orthorhombic As$_2$TeO$_6$ (space group No. 41) by SCAN => hole mass (harmonic mean over directions) 2.566 m_e
monoclinic Tl$_2$SnF$_2$Cl$_4$ (space group No. 12), -2% equibiaxial strain in (001) by r2SCAN+rVV10 => hole mass (harmonic mean over directions) 0.778 m_e, energy relative to the unstrained cell 1.961 meV/atom, mean in-plane stress, positive in tension -0.544 GPa
tetragonal Hf$_2$RePt (space group No. 123) by PBEsol => formation energy -0.74 eV per atom
Ag2SbGaSe4 (space group C2) by SevenNet-l3i5 (machine-learned potential) => volume 28.7 Å³ per atom
MgZn3Po4 (space group P-43m) by r2SCAN+SOC => theoretical band gap 0.00 eV
trigonal In$_3$Al$_3$P$_2$As$_4$ (space group No. 156) by SevenNet-l3i5 (machine-learned potential) => shear modulus (Hill average) 29.19 GPa, Young's modulus (Hill average) 75.07 GPa, elastic constant C11 100.8 GPa, elastic constant C12 37.88 GPa, elastic constant C13 33.57 GPa, elastic constant C33 114.9 GPa
Al5PSb4 (space group I-4), at 3 GPa by PBEsol => elastic constant C33 99.91 GPa, elastic constant C44 40.93 GPa, Poisson's ratio (Hill average) 0.310, longitudinal speed of sound in a polycrystal 5.223 km/s, transverse speed of sound in a polycrystal 2.742 km/s, elastic Debye temperature 308.0 K
hexagonal lutetium polonide (space group No. 194) by WC (remark: doubtful) => mean Fermi velocity 4.220 10⁵ m/s
trigonal CsHgScF$_6$ (space group No. 149) by HSE06 => theoretical smallest direct gap 5.402 eV
orthorhombic VHf$_2$TaSi$_4$ (space group No. 47) by PBEsol => density of states within about 0.2 eV of the Fermi level 0.515 states/eV per atom
tetragonal Lu$_3$Ru$_2$Al (space group No. 123), -3.6% equibiaxial strain in (001) by r²SCAN => volume 18.9 Å³ per atom
NbPt (space group P4/nmm), on the lattice of NbCu by PBEsol (remark: doubtful) => mean Fermi velocity 4.726 10⁵ m/s
MgTi4Co5 (space group P4/mmm) by PBEsol (remark: doubtful) => magnetic moment 0.00 μB per atom
orthorhombic ScGa$_2$Al$_4$P$_7$ (space group No. 44) by HSE06 => theoretical band gap 1.90 eV
cubic SrCr$_7$O$_{12}$ (space group No. 204) by MACE-MPA-0 (machine-learned potential) (remark: without LO-TO splitting) => highest zone-center phonon 495 cm⁻¹
CaWO4 (space group I41/a), +6.75% shear strain between [110] and [001] by EV93 => onset of strong absorption (10 per μm) 4.660 eV, reflectance at 589 nm 13.40 %, refractive index at 589 nm 2.155, extinction coefficient at 589 nm 0.000, refractive index at 193 nm 1.977, extinction coefficient at 193 nm 0.690; vs measured: unstrained CaWO4 (scheelite, I41/a): refractive index = 1.918 (at 589 nm)
rhombohedral BaAl$_2$PbO$_6$ (space group No. 148) by vdW-DF2 => volume 16.4 Å³ per atom
tetragonal Ti$_2$MoPd (space group No. 123) by EAM (force field) (remark: without LO-TO splitting) => highest zone-center phonon 243 cm⁻¹
monoclinic Pd$_2$SnS$_6$ (space group No. 12) by TM => median energy of the optical transitions 2.265 eV
trigonal Ti$_5$Ir$_3$Ga$_2$ (space group No. 156) by r²SCAN => formation energy -0.37 eV per atom
tetragonal ScNb$_2$Al$_4$ (space group No. 139) by optB88-vdW => density of states within about 0.2 eV of the Fermi level 0.476 states/eV per atom
cubic BaNbO$_3$, +0.5% equibiaxial strain in (111) by r²SCAN => volume 13.9 Å³ per atom; vs measured: unstrained BaNbO3 (Pm-3m): volume = 13.18 Å³/atom (diffraction)
trigonal Mn$_5$Pd (space group No. 164), cell parameters taken from Co$_5$Pd by N12 (remark: doubtful) => magnetic moment 0.15 μB per atom
rhombohedral Mg$_5$PbSSe$_5$ (space group No. 146) by PBEsol => hole mass (harmonic mean over directions) 1.224 m_e, shear modulus (Hill average) 11.17 GPa, Young's modulus (Hill average) 30.81 GPa, elastic constant C11 61.75 GPa, elastic constant C12 42.17 GPa